Calculated properties

PBEsol predicts that SrO2 (No. 71) (in the unit cell of CaO2) (remark: without LO-TO splitting) has a maximum zone-center phonon frequency (no LO-TO splitting) of 963 cm^-1. Experiment gives unstrained SrO2 (I4/mmm) a highest zone-centre phonon of 865 cm⁻¹ (powder, Raman).
PBEsol gives RbSiH3 (P21/m) (remark: without LO-TO splitting) a maximum zone-center phonon frequency (no LO-TO splitting) of 1867 cm^-1.